Computed values

Formula  Symmetry  System  Functional  Remark  Result  experiment
RbLiMoO4  I-4, #82  -  AM05  -  effective mass of electrons 2.22 m_e  -
Sc3InGaN5  Imm2, #44  -  PET-OMAD-S (machine-learned potential)  -  bulk elastic modulus 198 GPa  -
NiAs-type MgTe  P63/mmc, #194  -  AM05  -  average volume per atom 25.9 Å³/atom  MgTe (P63mc): volume 33.00 Å³/atom (diffraction)
Hf2TiAl  Fm-3m  -  r²SCAN  doubtful  average volume per atom 19.4 Å³/atom  -
3R-WS2  R3m  -  DD-r2SCANH  -  calculated bandgap energy 1.61 eV  optical gap 2.07 eV (3R)
zinc-blende SiGe  F-43m  -  GGA-PBEsol  -  average κL at room temperature 113.7 W m⁻¹ K⁻¹; orientation-averaged phonon thermal conductivity at room temperature for isotopically pure material 157.2 W m⁻¹ K⁻¹  -
ZrNbAl  P63/mmc, #194  -  SevenNet-l3i5 (machine-learned potential)  without LO-TO splitting  highest phonon wavenumber at q = 0 (without LO–TO splitting) 338 cm-1  -
Ba4Cu2AsP  P2/m  -  r²SCAN  -  minimum optical phonon frequency ω_min at the Γ point (imaginary modes negative) 30.99 cm-1; average κL at room temperature 1.275 W m⁻¹ K⁻¹; orientation-averaged phonon thermal conductivity at room temperature for isotopically pure material 1.280 W m⁻¹ K⁻¹  -
La2MgCd  P4/mmm, #123  -  GGA-PBEsol  without LO-TO splitting  highest phonon wavenumber at q = 0 (without LO–TO splitting) 198 cm-1  -
Zn3HgSSe2Te  Pmm2, #25  -  GGA-PBEsol  -  bulk elastic modulus 60 GPa  -
SrSe3  P-421m, #113  -  GGA-PBEsol  -  bulk elastic modulus 41 GPa  -
Ba2AuSi  R3m, #160  -  PET-OMAD-S (machine-learned potential)  -  heat of formation -0.55 eV atom⁻¹  -
LuCuO2  R-3m, #166  -  r²SCAN  doubtful: two programs disagree under PBEsol  harmonic mean of the directional hole effective masses 2.203 m_e  -
CuAuAgIn  P42/mmc, #131  in the unit cell of PdAuAgIn  r²SCAN  -  mean nearest-neighbour distance 2.892 angstrom; Cu-site bond length averaged over the 12 nearest neighbours 2.909 angstrom  -
ZrSnS3Se  C2/m, #12  -  GGA-PBEsol  -  heat of formation -0.89 eV atom⁻¹  -
RbScO2  P63/mmc  at 4.5 GPa  r2SCAN+D3(BJ)-ATM  -  average volume per atom 14.0 Å³/atom  RbScO2 (P63/mmc) at ambient pressure: volume 14.63 Å³/atom (diffraction)